Computed values

formula & symmetry & case & functional & remark & result & experiment \\
\hline
TaNbN & P31m & - & LAK & - & DOS near E_F (about ±0.4 eV) 0.370 states/eV per atom & - \\
rhombohedral CsLaNF & #160 & (112̄0) surface, d_slab = 7.7 Å & RPBE & - & surface energy σ 0.46 J/m² & - \\
alpha-titanium & - & (101̄0) surface, d_slab = 10.1 Å & MEAM (force field) & - & surface energy σ 2.30 J/m² & Ti (P63/mmc): mean surface energy 1.7 J/m² \\
Sr2HfZrO6 & I4/m & (100) surface, 5.7 Å film & r2SCAN & - & E_vac − E_CBM 1.27 eV & - \\
Na2CdPb & F-43m & (110) surface, 8.0 Å film & PBEsol & doubtful: it includes the strain energy of another functional's geometry & surface energy σ 0.43 J/m² & - \\
Ru3AlSi2 & P-3m1 & - & PBE & doubtful: it includes the strain energy of another functional's geometry & E_mix (ref. RuAl and RuSi, both Pm3̄m) -58.42 meV per atom & - \\
monoclinic ordered SnS₀.₅Te₁.₅ & #10 & - & PBE+D3(BJ) & - & DOS near E_F (about ±0.4 eV) 0.503 states/eV per atom & - \\
K3SbO4 & P2/c & - & PBEsol & - & a 6.530 Å; unit-cell edge length b 7.349 Å; lattice constant c 5.691 Å & - \\
orthorhombic In₂Ga₄P₃Sb₃ & #25 & - & PBE+D4 & - & DOS near E_F (about ±0.4 eV) 0.045 states/eV per atom & - \\
monoclinic ordered MoSe₀.₅S₁.₅ & #8 & atomically thin sheet, layer count 1 & LDA & doubtful & E_vac − E_CBM 4.00 eV & - \\
monoclinic ordered W₀.₅Mo₀.₅Te₂ & #8 & atomically thin sheet, layer count 1 & HSE06 & - & calculated band gap 1.49 eV & - \\
WMoSe4 & C2/m & sheet, 3 layers & r2SCAN & - & valence band maximum below the vacuum level 5.15 eV & - \\
chalcopyrite BeSiAs₂ & - & - & LAK & - & calculated E_g (direct) 1.678 eV & - \\
vacancy-ordered double perovskite cesium hexachlorotellurate & - & (111) surface, d_slab = 12.5 Å & PET-MAD-S 1.6 (machine-learned potential) & - & surface energy σ 0.09 J/m² & - \\
cubic SrTe₂ & #205 & - & HSE06@PBE & - & calculated band gap 2.48 eV & - \\
LaPrZn6Si4 & P6/mmm & - & PET-OMat-S (machine-learned potential) & - & c44 23.61 GPa; frequency of the highest optical mode at Γ in the computed cell 307.6 cm^-1 & - \\
hexagonal manganese monoantimonide & #194 & (112̄0) surface, d_slab = 4.0 Å & PBE & - & DOS near E_F (about ±0.2 eV) 0.614 states/eV per atom; spin polarisation of the electronic states near the Fermi level -6.48 %; maximum local spin moment 3.161 μB & - \\
InSbSe₃ & - & atomically thin sheet & LAK & - & calculated widest DOS gap near the Fermi level E_F 1.209 eV; calculated HOMO-LUMO energy gap ΔE_HL 1.209 eV & - \\
trigonal NbWS₃Se & #156 & - & r2SCAN & - & DOS near E_F (about ±0.4 eV) 0.369 states/eV per atom & - \\
monoclinic zinc metasilicate & #12 & - & PBE & - & atomic volume 9.8 Å3/atom & ZnSiO3 (C2/c): volume 11.05 Å³/atom (diffraction) \\
NiAs-type MgTe & P63/mmc & (10-10) surface, 18.1 Å film & HSE06 & - & calculated band gap 1.80 eV & bulk MgTe (F-43m): band gap 3.6 eV \\
rhombohedral ordered In₀.₆Ga₀.₄P₀.₆As₀.₄ & #160 & (112̄0) surface, d_slab = 6.1 Å & PBE+D3 & - & valence band maximum below the vacuum level 5.17 eV & - \\
Al2InB3N6 & Cm & - & PBEsol & - & mass density 4.043 g/cm³; average distance from each atom to its closest neighbor 1.600 Å; a 5.930 Å; unit-cell edge length b 8.214 Å; lattice constant c 4.952 Å; lattice angle β of the conventional cell 103.7 deg & - \\
tetragonal BaIr₂P₂ & #139 & - & rSCAN & - & calculated band gap 0.00 eV & - \\